{"compound": "In3GaP4", "space_group": "R3m", "system": "Se substituting for P (site 4 of 8), 1 in 24", "method": "HSE06 hybrid DFT", "calculated largest gap near E_F [eV]": 1.070, "calculated electronic gap between occupied and empty levels [eV]": 0.000, "measured": "In0.75Ga0.25P (P63mc): band gap = 1.6 eV (nanostructure, 10 K, photoluminescence assigned to band-to-band emission)"}
{"compound": "lithium thallium fluoride LiTl4F5", "space_group": "I4/m, no. 87", "method": "HSE06 hybrid DFT", "calculated largest gap near E_F [eV]": 3.128, "calculated electronic gap between occupied and empty levels [eV]": 3.128}
{"compound": "sodium actinium iron hydride NaAcFeH6", "space_group": "P3m1, no. 156", "system": "neutral native hydrogen interstitial, 27-atom simulation cell", "method": "r2SCAN meta-GGA", "calculated largest gap near E_F [eV]": 0.885, "calculated electronic gap between occupied and empty levels [eV]": 0.000}
{"compound": "beryllium lead zinc sulfide BePbZn6S8", "space_group": "Cm, no. 8", "system": "neutral sulfur monovacancy (site 3 of 8), 32-atom simulation cell", "method": "GGA-PBEsol", "calculated largest gap near E_F [eV]": 0.675, "calculated electronic gap between occupied and empty levels [eV]": 0.181}
{"compound": "magnesium zinc oxide Mg3ZnO4", "space_group": "P4/nmm, no. 129", "method": "DFT-LDA", "calculated largest gap near E_F [eV]": 2.759, "calculated electronic gap between occupied and empty levels [eV]": 2.759}
{"compound": "MgBeSn2As4", "space_group": "I-4", "system": "Sr substituting for Mg, 1 in 4", "method": "HSE06 hybrid DFT", "calculated largest gap near E_F [eV]": 1.036, "calculated electronic gap between occupied and empty levels [eV]": 1.036}
{"compound": "B48C11As", "space_group": "Cm, no. 8", "method": "HSE06 hybrid DFT", "calculated largest gap near E_F [eV]": 3.388, "calculated electronic gap between occupied and empty levels [eV]": 0.000}
{"compound": "MgMnBi2S4Cl2", "space_group": "C2/m, no. 12", "system": "neutral sulfur monovacancy (4-fold site), 30-atom simulation cell", "method": "HSE06 hybrid DFT", "remark": "not the ground state", "calculated largest gap near E_F [eV]": 1.598, "calculated electronic gap between occupied and empty levels [eV]": 1.598, "net magnetic moment of the simulation cell (spin only) [μB]": 15, "maximum local spin moment [μB]": 4.535}
{"compound": "Cd2HgSeTe2", "space_group": "Cmc21, no. 36", "system": "gallium dopant on a cadmium site, with 8.33% gallium", "method": "r2SCAN meta-GGA", "calculated largest gap near E_F [eV]": 0.459, "calculated electronic gap between occupied and empty levels [eV]": 0.000}
{"compound": "MgZnSSe", "space_group": "Cm, no. 8", "method": "r2SCAN+D3(BJ)", "calculated largest gap near E_F [eV]": 2.559, "calculated electronic gap between occupied and empty levels [eV]": 2.559}
{"compound": "NaGaCl4 (sodium tetrachlorogallate)", "space_group": "P212121, no. 19", "system": "potassium dopant on a sodium site, 1/4 substitution", "method": "GGA-PBEsol", "calculated largest gap near E_F [eV]": 4.362, "calculated electronic gap between occupied and empty levels [eV]": 4.362}
{"compound": "Ga4NP3", "space_group": "Cm, no. 8", "method": "HSE06 hybrid DFT", "calculated largest gap near E_F [eV]": 1.392, "calculated electronic gap between occupied and empty levels [eV]": 1.392}
{"compound": "CdI2 (cadmium diiodide)", "system": "mercury dopant on a cadmium site in a sheet, 1/12 substitution", "method": "HSE06 hybrid DFT", "calculated largest gap near E_F [eV]": 2.805, "calculated electronic gap between occupied and empty levels [eV]": 2.805}
{"compound": "Bi2Si3O9", "space_group": "P63/m, no. 176", "system": "rhodium dopant on a bismuth site, 1/4 substitution", "method": "GGA-PBEsol", "calculated largest gap near E_F [eV]": 1.475, "calculated electronic gap between occupied and empty levels [eV]": 1.475}
{"compound": "orthorhombic indium(II) sulfide", "system": "rhenium dopant on an indium site, 1/16 substitution", "method": "HSE06 hybrid DFT", "remark": "doubtful", "calculated largest gap near E_F [eV]": 0.221, "calculated electronic gap between occupied and empty levels [eV]": 0.221, "measured": "undoped InS (orthorhombic, Pnnm): band gap = 1.9 eV"}
{"compound": "indium gallium aluminum phosphide In2GaAl4P7", "space_group": "Cm, no. 8", "system": "zinc dopant on an aluminum site (site 4 of 4), 1/8 substitution", "method": "HSE06 hybrid DFT", "calculated largest gap near E_F [eV]": 2.010, "calculated electronic gap between occupied and empty levels [eV]": 0.000}
{"compound": "MgZn3S4", "space_group": "P-43m", "system": "Cd substituting for Zn, 1 in 12", "method": "r2SCAN+D3(BJ)+SOC", "calculated largest gap near E_F [eV]": 2.823, "calculated electronic gap between occupied and empty levels [eV]": 2.823, "measured": "Zn0.75Mg0.25S (alloy, P63mc): band gap = 3.95 eV (film, 300 K, optical transmission)"}
{"compound": "PbCd5S3Se3", "space_group": "Cm, no. 8", "method": "HSE06 hybrid DFT", "calculated largest gap near E_F [eV]": 1.642, "calculated electronic gap between occupied and empty levels [eV]": 1.642}
{"compound": "calcium hafnium oxide Ca4Hf4O11", "space_group": "Pm, no. 6", "system": "niobium dopant on a hafnium site (6-fold site), 1/8 substitution", "method": "HSE06 hybrid DFT", "calculated largest gap near E_F [eV]": 3.245, "calculated electronic gap between occupied and empty levels [eV]": 0.890, "net magnetic moment of the simulation cell (spin only) [μB]": 1, "maximum local spin moment [μB]": 0.537}
{"compound": "Bi2O2Se (bismuth oxyselenide)", "space_group": "I4/mmm, no. 139", "system": "germanium dopant on an oxygen site, 1/10 substitution", "method": "optB88-vdW", "calculated largest gap near E_F [eV]": 0.220, "calculated electronic gap between occupied and empty levels [eV]": 0.000}
{"compound": "α-plumbous oxide", "method": "vdW-DF3-opt2", "calculated largest gap near E_F [eV]": 1.220, "calculated electronic gap between occupied and empty levels [eV]": 1.220, "measured": "band gap = 1.9 eV (tetragonal alpha-PbO, optical measurement)"}
{"compound": "Zn8SSeTe6", "space_group": "Pmm2", "system": "neutral Te vacancy (site 1 of 3), 32-atom cell", "method": "DD-r2SCANH", "calculated largest gap near E_F [eV]": 2.331, "calculated electronic gap between occupied and empty levels [eV]": 2.331}
{"compound": "potassium sodium thallium iodide K2NaTlI4", "space_group": "P2/m, no. 10", "system": "neutral oxygen interstitial, 32-atom simulation cell", "method": "DD-RSH-CAM", "calculated largest gap near E_F [eV]": 4.665, "calculated electronic gap between occupied and empty levels [eV]": 4.665}
{"compound": "Cs2CaMnF6", "space_group": "Fm-3m", "system": "neutral Ca-on-Cs antisite, 30-atom cell", "method": "DD-PBE0", "calculated largest gap near E_F [eV]": 4.433, "calculated electronic gap between occupied and empty levels [eV]": 2.701, "net magnetic moment of the simulation cell (spin only) [μB]": 14, "maximum local spin moment [μB]": 4.517}
{"compound": "Al8PAs5Sb2", "space_group": "Pm, no. 6", "system": "neutral aluminum monovacancy (site 7 of 8), 64-atom simulation cell", "method": "r2SCAN meta-GGA", "remark": "doubtful: the moment doesn't fit the electron count, so bands are partly filled on this k-mesh", "calculated largest gap near E_F [eV]": 0.915, "calculated electronic gap between occupied and empty levels [eV]": 0.000}
{"compound": "wurtz-stannite Cu2HgSiS4", "system": "tin dopant on a sulfur site (site 1 of 3), 1/16 substitution", "method": "DSH", "calculated largest gap near E_F [eV]": 1.274, "calculated electronic gap between occupied and empty levels [eV]": 1.274}
{"compound": "beta-cristobalite SiO2", "space_group": "I-42d", "system": "Bi substituting for Si, 12.5% Bi", "method": "B1WC", "calculated largest gap near E_F [eV]": 4.047, "calculated electronic gap between occupied and empty levels [eV]": 1.614, "net magnetic moment of the simulation cell (spin only) [μB]": 1, "maximum local spin moment [μB]": 0.162, "measured": "undoped SiO2 (phase not stated): band gap = 9.0 eV (300 K)"}
{"compound": "Li2BeSiTe4", "space_group": "I-4, no. 82", "system": "aluminum dopant on a beryllium site, 1/4 substitution", "method": "DFT-LDA", "calculated largest gap near E_F [eV]": 1.396, "calculated electronic gap between occupied and empty levels [eV]": 0.000}
{"compound": "rubidium platinum hydride Rb3PtH5", "space_group": "P4/mbm, no. 127", "system": "neutral hydrogen monovacancy (6-fold site), 36-atom simulation cell", "method": "r2SCAN meta-GGA", "calculated largest gap near E_F [eV]": 2.401, "calculated electronic gap between occupied and empty levels [eV]": 0.466}
{"compound": "Cd2Hg2SeTe3", "space_group": "Pmm2, no. 25", "system": "neutral tellurium monovacancy (site 1 of 2), 32-atom simulation cell", "method": "r2SCAN0", "calculated largest gap near E_F [eV]": 2.139, "calculated electronic gap between occupied and empty levels [eV]": 2.139}
{"compound": "Ac2MnNiO6", "space_group": "C2/m", "system": "neutral Ni-on-Mn antisite, 40-atom cell", "method": "r2SCAN meta-GGA", "calculated largest gap near E_F [eV]": 0.563, "calculated electronic gap between occupied and empty levels [eV]": 0.563}
{"compound": "double perovskite Sr2CoTeO6", "method": "r2SCAN+rVV10", "calculated largest gap near E_F [eV]": 1.333, "calculated electronic gap between occupied and empty levels [eV]": 1.333}